CrB-type MnB, ε_biax = +2% in the (001) plane
functional: HSE06
net magnetic moment: 1.3 μB per atom
expt.: unstrained MnB (Cmcm): saturation moment per atom 0.77 μB (10 K, vibrating-sample magnetometry)